LDA gives AlBN2 (R3m) (under an applied pressure of 3 GPa) a theoretical energy gap of 3.12 eV.
PET-OMat-S (machine-learned potential) predicts that HfV3Al2C2 (P3m1) has a compression modulus of 145 GPa.
WC predicts that MgCdHgS3 (Imm2) has a theoretical energy gap of 1.01 eV.
r2SCAN gives Ga4Sb3P (P-43m) (-3% uniaxial strain along [111]) a unit-cell parameter a of 5.927 Å, a calculated density of 5.389 g cm⁻³, an average distance from each atom to its closest neighbor of 2.484 Å, a minimum first-shell coordination distance d_min of Sb of 2.593 Å, a maximum first-shell Sb–neighbour separation r_max of 2.629 Å and a mean ε_trans of 0.607 %.
MACE-MPA-0 (machine-learned potential) gives Hf2Au3Li (P4mm) a wavenumber of the lowest-lying optical phonon at the Brillouin zone centre (negative if imaginary) of 54.08 1/cm.
r2SCAN gives CoNiGeSi3 (R3m) (uniaxially strained by -0.8% along [0001]) (remark: without LO-TO splitting) a maximum zone-center phonon frequency (no LO-TO splitting) of 392 1/cm.
Experiment gives SrHfO3 (Pnma) a band gap of 6.1 eV (film, spectroscopic ellipsometry). AM05 predicts that SrHfO3 (Imma) has a theoretical Eg (direct) of 4.063 eV.
HSE12 predicts that Cs2HgGeSe4 (I-42m) has a volume of 33.5 A^3/atom.